Simulation summary

zinc-blende boron nitride by rev-vdW-DF2 -> Hill shear modulus 379.6 GPa, Young's modulus (Voigt–Reuss–Hill average) 849.0 GPa, elastic stiffness c11 774.9 GPa, elastic stiffness c12 168.4 GPa, elastic stiffness c44 441.1 GPa; vs measured: shear modulus 405 GPa (cubic, polycrystal, 298 K, binderless sintered, grain size 2-12 um), Young's modulus 900 GPa (cubic), C11 820 GPa (cubic, 298 K), C12 190 GPa (cubic, 298 K), C44 480 GPa (cubic)
SnPtS4 [P2/m] by MACE-MPA-0+D3(BJ) (machine-learned potential) -> Hill shear modulus 28.48 GPa, Young's modulus (Voigt–Reuss–Hill average) 72.12 GPa, isotropic Poisson ratio (VRH) 0.266
L12 yttrium trialuminide [Pm-3m] by PET-MAD-S 1.6 (machine-learned potential) -> Hill shear modulus 59.30 GPa, Young's modulus (Voigt–Reuss–Hill average) 138.5 GPa, elastic stiffness c11 138.6 GPa, elastic stiffness c12 34.96 GPa, elastic stiffness c44 64.91 GPa, isotropic Poisson ratio (VRH) 0.168
CdTiCo6C2 [P4/mmm] by GGA-PBEsol -> Hill shear modulus 110.5 GPa, Young's modulus (Voigt–Reuss–Hill average) 289.0 GPa, elastic stiffness c11 453.5 GPa, elastic stiffness c12 150.1 GPa, elastic stiffness c13 156.9 GPa, elastic stiffness c33 426.4 GPa
Hf4CoIr3Sb4 [P-43m] by MACE-MPA-0 (machine-learned potential) -> Hill shear modulus 70.00 GPa, Young's modulus (Voigt–Reuss–Hill average) 183.6 GPa, elastic stiffness c11 265.5 GPa, elastic stiffness c12 110.3 GPa, elastic stiffness c44 65.36 GPa, isotropic Poisson ratio (VRH) 0.311
full-Heusler NbFe2Al [Fm-3m] by GGA-PBE -> Hill shear modulus 127.9 GPa, Young's modulus (Voigt–Reuss–Hill average) 319.4 GPa, elastic stiffness c11 385.7 GPa, elastic stiffness c12 125.4 GPa, elastic stiffness c44 126.4 GPa
HfNb2CN2 [P3m1] by PET-OMat-S (machine-learned potential) -> Hill shear modulus 131.2 GPa, Young's modulus (Voigt–Reuss–Hill average) 338.0 GPa, elastic stiffness c11 438.5 GPa, elastic stiffness c12 150.1 GPa, elastic stiffness c13 212.1 GPa, elastic stiffness c33 367.5 GPa
TaVCN [P31m] by PET-OMAD-S (machine-learned potential) -> Hill shear modulus 181.1 GPa, Young's modulus (Voigt–Reuss–Hill average) 450.0 GPa, elastic stiffness c11 509.4 GPa, elastic stiffness c12 152.6 GPa, elastic stiffness c13 154.7 GPa, elastic stiffness c33 702.7 GPa
ordered ZnSe0.5Te0.5 [P3m1] by Stillinger-Weber (force field) -> Hill shear modulus 32.72 GPa, Young's modulus (Voigt–Reuss–Hill average) 86.13 GPa, elastic stiffness c11 132.3 GPa, elastic stiffness c12 63.27 GPa, elastic stiffness c13 49.14 GPa, elastic stiffness c33 118.7 GPa
Ta2RuFe [P4/mmm] by MACE-MPA-0 (machine-learned potential) -> Hill shear modulus 65.42 GPa, Young's modulus (Voigt–Reuss–Hill average) 179.2 GPa, elastic stiffness c11 306.5 GPa, elastic stiffness c12 182.8 GPa, elastic stiffness c13 200.1 GPa, elastic stiffness c33 279.2 GPa
ordered Mg0.75Zn0.25Se [C2/m] by GGA-PBEsol -> Hill shear modulus 42.31 GPa, Young's modulus (Voigt–Reuss–Hill average) 105.3 GPa, isotropic Poisson ratio (VRH) 0.245, polycrystalline P-wave velocity 5.127 km s⁻¹, transverse wave speed c_T in a polycrystalline solid 2.980 km s⁻¹
Cd2STe [P3m1] by PET-MAD-S 1.6+D3(BJ) (machine-learned potential) -> Hill shear modulus 14.37 GPa, Young's modulus (Voigt–Reuss–Hill average) 39.27 GPa, elastic stiffness c11 69.71 GPa, elastic stiffness c12 39.31 GPa, elastic stiffness c13 35.93 GPa, elastic stiffness c33 79.56 GPa
Sr2Mg3As2O2 [I4/mmm] by GGA-PBEsol -> Hill shear modulus 48.99 GPa, Young's modulus (Voigt–Reuss–Hill average) 117.6 GPa, elastic stiffness c11 147.1 GPa, elastic stiffness c12 51.93 GPa, elastic stiffness c13 27.97 GPa
hafnium dioxide (HfO2) [P-3m1] by rev-vdW-DF2 -> Hill shear modulus 51.29 GPa, Young's modulus (Voigt–Reuss–Hill average) 126.3 GPa, elastic stiffness c11 381.1 GPa, elastic stiffness c12 84.71 GPa, elastic stiffness c13 14.02 GPa; vs measured: HfO2 (P21/c): shear modulus 109.2 GPa (powder, sonic resonance at room temperature); HfO2 (phase not stated): Young's modulus 220 GPa
Fe6CoPt [P4/mmm] by PET-OMat-S (machine-learned potential) -> Hill shear modulus 71.46 GPa, Young's modulus (Voigt–Reuss–Hill average) 187.5 GPa, elastic stiffness c11 281.3 GPa, elastic stiffness c12 68.86 GPa, elastic stiffness c13 143.8 GPa, elastic stiffness c33 217.8 GPa
CuAu-ordered GaAs0.5P0.5 [P-4m2] by GGA-PBEsol -> Hill shear modulus 48.02 GPa, Young's modulus (Voigt–Reuss–Hill average) 119.2 GPa, elastic stiffness c11 150.2 GPa, elastic stiffness c12 26.61 GPa, elastic stiffness c13 54.38 GPa